Calculated properties

Formula, Symmetry, System, measured, Functional, Remark, Result
α-GeTe, "R3m, No. 160", "neutral Ge vacancy (V_Ge), 32-atom cell", undoped GeTe (R3m): optical gap 0.5 eV, GGA-PBE, doubtful, calculated largest energy gap near the Fermi level 0.709 eV; calculated gap between the highest occupied and lowest unoccupied levels 0.000 eV
PdPtSbSn, P3m1, "(11-20) surface, 8.2 Å film", -, RPBE, doubtful: it includes the strain energy of another functional's geometry, surface energy 0.7 J m⁻²
Ti2CN, "Pmmn, No. 59", "(001) face, 12.0 Å film", -, GGA-PBE, -, calculated E_gap 0.0 eV
Fe3Co2Ni, "P-3m1, No. 164", "(11-20) face, 8.0 Å film", -, GGA-PBEsol, -, WF 4.6 eV
alpha-LiBO2, -, "(010) face, 6.6 Å film", -, HSE06@PBE, -, ionization potential (IP) 7.8 eV
NbMoWReS8, Pmm2, -, -, r2SCAN+D3(BJ), -, calculated E_gap 0.0 eV
Y2Sc6AlGaN10, "P1, No. 1", -, -, SevenNet-l3i5 (machine-learned potential), -, ΔEf -1.6 eV per atom
w-BN, P63mc, "O substituting for N, under -0.75% of biaxial strain in the (0001) plane, 1 in 18", -, GGA-PBEsol, -, lattice parameter along the a axis 2.523 Å; cell parameter along the c axis 4.220 Å; average nearest-neighbor distance at the 4-coordinate dopant site 1.649 Å; volumetric strain based on volume per atom 0.263 %
rock-salt InSe, Fm-3m, "Al substituting for In, 1 in 16", -, GGA-PBE, -, lattice parameter along the a axis 5.906 Å; average nearest-neighbor distance at the 6-coordinate dopant site 2.678 Å; volumetric strain based on volume per atom -0.733 %
rock-salt ZrN, Fm-3m, "(001) surface, 11.5 Å film", -, GGA-PBE, -, surface energy 1.4 J m⁻²
6H-CdI2, "P3m1, No. 156", -, CdI2 (phase not stated): band gap 3.1 eV (bulk), HSE, -, calculated E_gap 3.2 eV
Sb2Te3, "R-3m, No. 166", -, -, optB88-vdW, -, calculated gap between the highest occupied and lowest unoccupied levels 0.044 eV
LiRh, "P-6m2, No. 187", "neutral Li vacancy (V_Li), 36-atom cell, Li-rich", -, PET-MAD-S 1.6 (machine-learned potential), -, energy of formation 1.5 eV
SrCa5, C2/m, "(100) surface, 9.7 Å film", -, r²SCAN, -, density of states within about 0.2 eV of the Fermi energy 1.442 states/eV per atom
InGaAsSb, "R3m, No. 160", "neutral Ga vacancy (V_Ga), 28-atom cell", -, LDA, -, density of states within about 0.4 eV of the Fermi energy 0.310 states/eV per atom
GeO2, "C2221, No. 20", "(110) face, 4.4 Å film", "bulk GeO2 (rutile, P42/mnm): band gap 4.68 eV (10 K, optical absorption)", HSE06@PBE, -, calculated E_gap 5.3 eV
GeTiO4, F-43m, -, -, GGA-PBEsol, -, calculated largest energy gap near the Fermi level 4.418 eV; calculated gap between the highest occupied and lowest unoccupied levels 4.418 eV
Al2PAs, "R3m, No. 160", "(11-20) face, 15.8 Å film", -, HSE06@PBE, -, conduction band minimum below the vacuum level 4.2 eV
KNaLi6Pb2O8, "P1, No. 1", -, -, r²SCAN, -, lattice parameter along the a axis 5.840 Å; lattice constant b 5.970 Å; cell parameter along the c axis 6.783 Å
GaAlO3, "R3c, No. 161", "(11-20) face, 9.9 Å film", -, PBE+D3, -, ionization potential (IP) 7.0 eV
GeSi2N4, P21/m, "neutral Si vacancy (site 1 of 2), 28-atom cell", -, GGA-PBE, -, total magnetic moment per cell 4 μ_B
LiPt2Sn, P63/mmc, "(10-10) surface, 11.7 Å film", -, r2SCAN+SOC, doubtful: it includes the strain energy of another functional's geometry, surface energy 1.3 J m⁻²
HfTiTeSe3, -, free-standing 2D crystal, -, LDA, -, calculated E_gap 0.0 eV
Hf3TiS8, "P2/m, No. 10", "free-standing 2D crystal, 1 layer", -, LDA, -, ionization potential (IP) 6.3 eV
GeSi3, "P3m1, No. 156", -, -, MACE-MPA-0 (machine-learned potential), -, elastic stiffness constant C44 42.38 GPa; Poisson's ratio from the Hill-averaged bulk and shear moduli 0.246; polycrystalline longitudinal sound velocity 6.934 km s⁻¹; vt (polycrystal) 4.022 km s⁻¹; Debye temperature from elastic wave velocities 480.2 K
Hf2Zr2TiN5, R3m, "neutral Hf-on-Ti antisite, 40-atom cell", -, GGA-PBEsol, -, density of states within about 0.4 eV of the Fermi energy 0.318 states/eV per atom
ScAlO3, C2/m, "(100) surface, 12.5 Å film", -, r²SCAN, -, conduction band minimum below the vacuum level 2.0 eV
AlWCN, "P3m1, No. 156", "neutral W vacancy (V_W), 36-atom cell, from the pure elements", -, r²SCAN, doubtful: it includes the strain energy of another functional's geometry, energy of formation 2.0 eV
Co, "I4/mmm, No. 139", "neutral H in an interstitial position (H_i), under +2.4% of biaxial strain in the (001) plane, 27-atom cell", -, GGA-PBE, -, max. displacement of host atoms 0.061 Å
Ba3BAsO3, "P63/mmc, No. 194", "neutral B antisite on the As site (B_As), 32-atom cell", -, GGA-PBE, -, total magnetic moment per cell 2 μ_B
TiAu2, "I4/mmm, No. 139", "(100) face, 8.5 Å film", -, GGA-PBE, doubtful: it includes the strain energy of another functional's geometry, surface energy 1.7 J m⁻²
AgNiIn, "I4mm, No. 107", -, -, RPBE, -, atomic volume 17 A^3/atom